N12 run on TiIr (P4/mmm) finished: volume = 14.6 Å³ per atom; vs experiment: volume 14.74 Å³/atom (diffraction)
SevenNet-0+D3(BJ) (machine-learned potential) run on SrLi2Se2 (No. 141) finished: volume = 24.4 Å³ per atom
SevenNet-l3i5 (machine-learned potential) run on BaCu3O4 (Pm-3n) finished: volume = 12.7 Å³ per atom; vs experiment: BaCu3O4 (Cmmm): volume 14.80 Å³/atom (diffraction)
DFT-r2SCAN run on ordered HgS0.25Se0.75 (No. 25) finished: volume = 28.6 Å³ per atom
DFT-r2SCAN run on cubic perovskite CsMgF3, initialized in Pm-3m symmetry finished: volume = 14.8 Å³ per atom
DFT-PBEsol run on Cr5Ga2C3 (R-3m), at 8 GPa finished: volume = 9.9 Å³ per atom
DFT-PBEsol run on ordered Mg0.5Hg0.5Se (No. 1) finished: volume = 27.5 Å³ per atom
DFT-PBEsol run on Ir5Ni (No. 38), external pressure of 2 GPa finished: volume = 13.5 Å³ per atom
DFT-r2SCAN run on NpAl3 (No. 221), +4.5% strain applied along the [110] axis (remark: not the ground state) finished: volume = 19.8 Å³ per atom
GFN1-xTB (tight binding) run on MgPb3Se2Te2 (No. 160), -1% (10-10) biaxial strain finished: volume = 26.0 Å³ per atom
BEEF-vdW run on NbC (No. 187), -0.8% strain applied along the [0001] axis finished: volume = 11.6 Å³ per atom; vs experiment: unstrained NbC (Fm-3m): volume 11.16 Å³/atom (diffraction)
DFT-PBEsol run on Ir2Co2PdAl5 (No. 12) finished: volume = 12.9 Å³ per atom
PET-OMat-S (machine-learned potential) run on Nb (Im-3m) finished: volume = 18.3 Å³ per atom; vs experiment: volume 18.07 Å³/atom (diffraction)
PET-OMAD-S (machine-learned potential) run on ordered RbO2I0.25Cl0.75 (No. 44) finished: volume = 20.3 Å³ per atom
MACE-MPA-0 (machine-learned potential) run on MgMnPt2N (No. 123) (remark: not the ground state) finished: volume = 13.9 Å³ per atom
PET-MAD-S 1.6 (machine-learned potential) run on Ba2GeF8 (No. 12) finished: volume = 17.2 Å³ per atom
GFN1-xTB (tight binding) run on Ge7C (No. 215) finished: volume = 21.3 Å³ per atom
r2SCAN+D3(BJ) run on Bi2Sb4Se9 (No. 2) finished: volume = 27.8 Å³ per atom
DFT (LDA) run on Co2WAl2 (No. 139) finished: volume = 12.8 Å³ per atom
LAK run on CuY2PSe2 (No. 119) finished: volume = 29.3 Å³ per atom
r2SCAN+SOC run on BaRu2SiP (No. 107) finished: volume = 20.2 Å³ per atom
PET-OMat-S (machine-learned potential) run on Ti3Te4 (No. 12), external pressure of 3 GPa finished: volume = 23.2 Å³ per atom
SevenNet-0 (machine-learned potential) run on CeRhCoSnSi (No. 44) finished: volume = 18.8 Å³ per atom
DFT-r2SCAN run on In2Al5Sb6As (No. 160) finished: volume = 30.1 Å³ per atom
DFT-r2SCAN run on Ba3Cu6SiGe2 (No. 12), ordered C2/m structure with 56% unlike-atom pairs finished: volume = 21.8 Å³ per atom
DFT-HSE06 run on MgHg2Zn3Te6 (Pmm2), at 4 GPa finished: volume = 29.4 Å³ per atom
HISS run on V4Pd (No. 69), external pressure of 12 GPa finished: volume = 12.7 Å³ per atom
DFT (LDA) run on LaMnGe (No. 129), -2% strain applied along the [001] axis finished: volume = 19.5 Å³ per atom
DFT-PBEsol run on ordered In0.5Ga0.5N (No. 164) finished: volume = 13.1 Å³ per atom
MACE-MPA-0 (machine-learned potential) run on PdCo7Ge4 (No. 164) finished: volume = 12.1 Å³ per atom
SevenNet-0 (machine-learned potential) run on AgBC4As4 (No. 215) finished: volume = 37.3 Å³ per atom
HSE06+D3 run on InSe (No. 12), -1% strain applied along the [100] axis finished: volume = 28.5 Å³ per atom